r2SCAN+rVV10 gives β-uranyl hydroxide an E_f of -2.31 eV atom⁻¹. As measured, UO2(OH)2 (Pbca) has a formation enthalpy of -1533.8 kJ/mol, or -2.271 eV/atom (β, orthorhombic, 298.15 K).
r2SCAN+U predicts that ilmenite-type MnGeO3 (R-3) has a largest site-resolved magnetic moment of 4.16 Bohr magnetons, a μ_0M_s of 0.00 T and an energy gain of the FM state over the most stable alternative spin configuration of -41 meV per magnetic atom. In experiments on it, the ordered moment is 4.6 μB (for Mn, at 4.2 K, by neutron diffraction, on a powder).
r2SCAN gives monoclinic FeRhS₄ (iron rhodium sulfide) (P2₁/c) a modulus of rigidity of 90 GPa and an E-modulus of 222 GPa.
r2SCAN predicts that trigonal ZrTa₂C₃ (zirconium tantalum carbide) (P3̄m1) has a net magnetic moment μ of 0.00 μB/atom.
PBEsol gives ZrTaN (P4/nmm) a volume per atom of 14.2 Å3/atom.
the RPA on formation and cohesion (on r2SCAN's orbitals) gives orthorhombic Ca-Zn-Al compound CaZn₁₀Al₂ (Fmmm) an atomisation energy per atom within the random phase approximation (RPA) of 1.57 eV atom⁻¹ and a ΔE_f^RPA of -0.10 eV atom⁻¹.
r2SCAN predicts that orthorhombic Dy-Ni-Al compound DyNiAl₂ (Cmcm) has an E_f of -0.69 eV atom⁻¹.
r2SCAN+rVV10 predicts that tetragonal sodium borohydride (P4₂/nmc) has a net magnetic moment μ of 0.00 μB/atom.
r2SCAN gives wadsleyite (magnesium orthosilicate) (Imma) a volumetric mass density of 3.47 g/cm^3, an energy above the convex hull of competing phases of 38 meV atom⁻¹ and a cohesive energy per atom of 5.82 eV atom⁻¹. Experiment gives it a density of 3.47 g/cm³ (wadsleyite, up to 3 wt% possible).
r2SCAN gives cubic Rb₂KSbF₆ (Fm3̄m) an E_f of -2.74 eV atom⁻¹.
r2SCAN+U predicts that Cu2CoSiO5 (C2/m) has an E_f of -1.66 eV atom⁻¹.
AMSET (on r2SCAN's bands) gives Cu2SiTe3 (Cc) a μ_e in the photovoltaic cell of 600.8 cm²/(V s) and a hole drift mobility in the PV cell of 1088.2 cm²/(V s).
r2SCAN predicts that tetragonal spinel lithium manganese oxide has a largest site-resolved magnetic moment of 2.83 Bohr magnetons, a μ_0M_s of 0.00 T, an absolute DOS spin polarization at E_F of 0.00 % and an energy gain of the FM state over the most stable alternative spin configuration of -83 meV per magnetic atom.
r2SCAN predicts that the (011̄5) surface plane of rhombohedral Mn-Ir-Al compound MnIr₂Al₄ (R3̄m) has a surface energy per unit area of 1.79 J/m^2.
r2SCAN gives orthorhombic CdAlAsSe (Pmn2₁) a volumetric mass density of 4.79 g/cm^3, an energy above the convex hull of competing phases of 0 meV atom⁻¹ and a cohesive energy per atom of 3.21 eV atom⁻¹.
r2SCAN gives orthorhombic YCo₂GaC (yttrium cobalt gallium carbide) (Cmcm) a theoretical electronic band gap of 0.00 eV.